DFT results

With GGA-PBEsol, we obtain for HfMoN2 in P-6m2, hexagonal an electronic density of states near the Fermi level (within about 0.2 eV) of 0.272 states/eV per atom and an average band velocity magnitude at E_F of 2.486 10⁵ m/s. Calculations on Ga6NP5 in C222, orthorhombic with GLLB-SC (remark: doubtful) yield an electron band mass of 0.14 m_0. Calculations on NiO in F-43m, cubic with rSCAN (remark: doubtful) yield a volume per atom of 10.9 Å³/atom. In the lab, NiO (Fm-3m) shows a volume of 9.08 Å³/atom (diffraction). Calculations on Ta3V7P6 in P-62m, hexagonal with GGA-PBE yield a lattice parameter a of 7.120 Å and a c lattice constant of 4.870 Å. With GGA-PBE, we obtain for Mg2AlVO6 in Cc a volume per atom of 11.7 Å³/atom. Calculations on ordered Mg0.25Zn0.75O in P3m1, trigonal with HSE06@PBE yield a computed energy band gap of 3.00 eV. When Mg0.25Zn0.75O (alloy, wurtzite, P63mc) is measured, the band gap is 3.8 eV (film, 300 K, optical absorption). Calculations on GaFeO3 in R-3 with GGA-PBEsol yield a lattice parameter a of 5.030 Å, a c lattice constant of 13.54 Å, a density of 5.828 g/cm³, a nearest-neighbor distance averaged over all atoms of 1.933 Å, a shortest center-to-vertex distance in the Ga coordination polyhedron of 1.937 Å and a longest Ga–neighbour distance in the first coordination sphere of 2.066 Å. Measurements on GaFeO3 (orthorhombic, Pna21) find a density of 5.53 g/cm³ (single crystal, X-ray density, Ga(2-x)Fe(x)O3 with x near 1, X-ray diffraction). With PBE0, we obtain for YScInN3 in P3m1, trigonal ([11-20]–[1-100] shear strain: +1.5%) a computed direct band gap of 3.889 eV.